Simulation summary

GGA-PBEsol predicts that MoWSi4 (Cmmm) has an enthalpy of mixing ΔH_mix from the I4/mmm end members WSi2 and MoSi2 of -1.566 meV atom⁻¹, a ν_VRH of 0.165, a longitudinal sound speed in the polycrystalline material of 7.739 km/s, a shear sound speed (polycrystalline) of 4.902 km/s and a Debye temperature derived from elastic moduli of 676.9 K.
RPBE gives the (100) facet of NaAlSi (P4/nmm) (film thickness 4.1 Å) (remark: doubtful: it includes the strain energy of another functional's geometry) a surface formation energy of 0.55 J m-2.
HSEsol gives Ag3In2BiO6 (C2/m) a theoretical energy band gap of 2.93 eV.
GGA-PBE predicts that a chlorine-for-selenium substitution (Cl_Se) in CuFeOSe (P3m1) (dopant: Cl, 25%) (remark: not the ground state) has a DOS near EF (about ±0.4 eV) of 0.691 states/eV per atom, a degree of spin polarisation around EF of -58.71 %, a net μ_spin per cell of 16.72 Bohr magnetons and a largest single-site spin moment (m_max) of 3.325 Bohr magnetons.
r²SCAN predicts that HfVO4 (P21) has a largest single-site spin moment (m_max) of 0.848 Bohr magnetons.
GGA-PBEsol gives Sn3SeTe2 (P-3m1) a volume per atom of 29.4 Å³ per atom.
SevenNet-l3i5 (machine-learned potential) predicts that InGaAl10As12 (Amm2) has a ΔHf of -0.47 eV atom⁻¹.
optB88-vdW predicts that the (001) facet of Ca2CuO3 (Immm) (film thickness 18.1 Å) has an E_vac − EF of 2.86 eV.
GGA-PBE predicts that the (110) facet of TiWSi4 (F222) (film thickness 6.1 Å) has a surface formation energy of 2.35 J m-2.
GGA-PBE gives SnSi2CGe2 (I-4m2) (remark: doubtful: it includes the strain energy of another functional's geometry) a ΔHf of 0.44 eV atom⁻¹.
HSE03 predicts that O3-NaCoO2 (R-3m) has a theoretical energy band gap of 3.73 eV.
When PbTe (altaite, Fm-3m) is measured, the formation enthalpy is -70.91 kJ/mol (298 K). PET-OMAD-S (machine-learned potential) predicts that PbTe (P63/mmc) has a ΔHf of -0.34 eV atom⁻¹.
GGA-PBEsol gives an antimony-for-lead substitution (Sb_Pb) in Pb2SSe (R-3m) (on 1 of 14 sublattice sites) an a-axis lattice constant of 4.224 Å, a lattice parameter c of 20.82 Å, a mean dopant–neighbour distance over the 6 closest atoms of 2.850 Å and a per-atom volume change ΔV/V0 of -0.812 %.
LDA predicts that Cd2SnSe3 (P-3m1) (remark: doubtful) has a DOS near EF (about ±0.4 eV) of 0.104 states/eV per atom.
r2SCAN+rVV10 gives LaYTaNbO8 (C2) a theoretical energy band gap of 4.07 eV.
In experiments on Co (cubic close-packed (fcc), nanocrystalline, Fm-3m), the ordered moment is 1.8 μB (film, 21.6 nm, for Co, 300 K, SQUID magnetometry). WC gives Co (Fm-3m) a DOS near EF (about ±0.2 eV) of 1.145 states/eV per atom, a mean carrier speed at the Fermi energy of 3.748 10⁵ m/s, a degree of spin polarisation around EF of -73.24 % and a largest single-site spin moment (m_max) of 1.669 Bohr magnetons.
PBE0@PBE gives a 2D sheet of In2SeS (Cm) (thickness 1 layer) a theoretical minimum direct energy gap of 3.222 eV.
r²SCAN predicts that the (100) facet of RuCuAl4 (I422) (film thickness 5.9 Å) has a surface formation energy of 1.81 J m-2.
GGA-PBEsol predicts that ScAlB2N4 (Pm) has a ΔHf of -1.10 eV atom⁻¹.
r²SCAN gives the (001) facet of monoclinic InGaO3 (C2/m) (film thickness 11.8 Å) an E_vac − E_CBM of 5.66 eV.
GGA-PBEsol gives a neutral Sb vacancy in CdSbS2Br (C2/m) (30-atom cell) (remark: doubtful: the moment doesn't fit the electron count, so bands are partly filled on this k-mesh) a theoretical largest eigenvalue gap in the neighborhood of the Fermi level of 1.230 eV and a theoretical HOMO-LUMO gap of 0.000 eV.
PET-OMat-S (machine-learned potential) gives InCu2Sb (P-6m2) an elastic modulus C44 of 41.09 GPa, a ν_VRH of 0.334, a longitudinal sound speed in the polycrystalline material of 3.926 km/s, a shear sound speed (polycrystalline) of 1.959 km/s and a Debye temperature derived from elastic moduli of 244.7 K.
revPBE+D3(BJ) gives Sn3GeO8 (C222) a volume per atom of 13.3 Å³ per atom.
r²SCAN gives ZnCdGeSiO6 (Pc) a volume per atom of 9.3 Å³ per atom.